## Sr7Re4O19 (No. 12)
DFT (r2SCAN) results
me*[010]: 0.90 m_e
electron effective mass m* along a direction tilted 5° from the reciprocal axis a*: 9.1 m_e
electron effective mass at 5° from the c axis: 16 m_e

## InPu2F8 (No. 8)
DFT (r2SCAN) results
net magnetic moment μ: 0.82 μ_B/atom

## Pu2Ni2Sn (No. 127)
DFT (r2SCAN) results
Bader volume averaged over Pu sites: 20.8 Å^3
Bader volume averaged over Ni sites: 16.3 Å^3
Bader volume averaged over Sn sites: 24.9 Å^3

## Pd4BiAs2 (P42/mnm)
DFT (r2SCAN) results
real relative permittivity (n² − k²) at 633 nm: -6.3
imaginary part of the relative permittivity at 633 nm: 23

## Sr6Rh2Pd (P-31m)
DFT (r2SCAN) results
maximum ρλ over the transport axes: 42.9 ×10⁻¹⁶ Ω m²

## WGe2 (I4/mmm)
DFT (r2SCAN) results
maximum ρλ over the transport axes: 41.3 ×10⁻¹⁶ Ω m²

## C18H14F4I2N2S2 (No. 2)
r²SCAN+rVV10 results
E_form: -0.21 eV atom⁻¹

## Ca4ZnAl3 (No. 25)
DFT (r2SCAN) results
E_form: -0.25 eV atom⁻¹

## chalcopyrite ZnSiAs2
DFT (r2SCAN) results
energy offset between the first and second valence bands: 0.06 eV

## Co2Pt (No. 71)
DFT (r2SCAN) results
mean atomic volume: 12.5 Å³ per atom

## Na2YPaTe4 (P2/m)
hybrid DFT (HSE06) results
calculated E_gap: 0.00 eV

## BaDy2MnO5 (No. 62)
r²SCAN+U results
mean atomic volume: 14.1 Å³ per atom
experimental value: volume 14.22 Å³/atom (diffraction)